Computed values

| Crystal | Space group | Method | Remark | Formation energy from the elements [eV per atom] | experimental value |
|---|---|---|---|---|---|
| HgPb4S3Se2 | I4mm | r2SCAN-L | - | -0.6 | - |
| BeGePAs | Cc | r2SCAN | - | -0.3 | - |
| Lu3LaS4F4 | Imm2 | LDA | doubtful: it includes the strain energy of another functional's geometry | -3.1 | - |
| KBaSeBr | P4/mmm | LDA | - | -2.0 | - |
| ScCaSb | P4/nmm | r2SCAN | - | -1.0 | - |
| NiRhSrBaO6 | F-43m | RPA@r2SCAN | doubtful: it includes the strain energy of another functional's geometry | -1.7 | - |
| Al2ZnLaSi | I4mm | r2SCAN-L | doubtful: it includes the strain energy of another functional's geometry | -0.5 | - |
| As3PTe6 | Cm | LDA | doubtful: it includes the strain energy of another functional's geometry | 0.0 | - |
| MgSO4 | Cmcm | PBEsol | - | -2.0 | formation enthalpy -1284.9 kJ/mol (298 K) |
| Bi2MgSrK2 | P-4m2 | MS-B86bl | - | -0.6 | - |
| Al3NPAs | Imm2 | WC | doubtful: it includes the strain energy of another functional's geometry | -0.6 | - |
| Au2In | Cmc21 | PET-OMat-S (machine-learned potential) | doubtful: it relaxed to a cell whose proportions differ from the given one's by over 8% | -0.2 | - |
| NbTaMg4N6 | C2 | HSE06 | - | -1.1 | - |
| NiAuTe2 | R-3m | TM | doubtful: it includes the strain energy of another functional's geometry | 0.0 | - |
| In3Al3Ru4Mn2 | I4/mmm | mBEEF | doubtful: it includes the strain energy of another functional's geometry | -0.3 | - |
| Sn2TiZrC4 | P3m1 | HSE06 | - | 0.3 | - |
| PbSi3CGe3 | Pmm2 | PET-MAD-S 1.6 (machine-learned potential) | - | 0.3 | - |
| A15 AlMo3 | - | MACE-MPA-0 (machine-learned potential) | - | -0.2 | - |
| ScPdCu4 | F-43m | AM05 | - | -0.3 | - |
| LaCrO3 | R-3c | PBEsol | not the ground state | -2.8 | LaCrO3 (Pnma): formation enthalpy -1536 kJ/mol, or -3.184 eV/atom (298.15 K, from solid-state cell emf measured at 875-1175 K) |
| As2Te2Se | P21/m | LDA | - | 0.0 | - |
| ZrSnNa2Se4 | P2/m | AM05 | - | -1.1 | - |
| Ga2B2N2SbAs | Cm | PET-OMat-S (machine-learned potential) | - | 0.0 | - |
| Al2NP | P3m1 | BEEF-vdW | - | -0.7 | - |
| Ca2BaS3 | Immm | vdW-DF-cx | doubtful: it includes the strain energy of another functional's geometry | -2.2 | - |
| Hf2CN4 | P-3m1 | PBEsol | - | -1.3 | - |
| InGaAl2N4 | P-42m | OFR2 | - | -0.9 | - |
| PdMgSrSi2 | I-4m2 | SG4 | - | -0.6 | - |
| Cd4Co | I4/m | HSE06 | - | 0.3 | - |
| CdHg3ZnS5 | R3m | r2SCAN+D3(BJ) | - | -0.5 | - |
| Zr3Lu | Pmm2 | PBEsol | - | 0.0 | - |
| NbYSi | P4/nmm | PBEsol | - | -0.7 | - |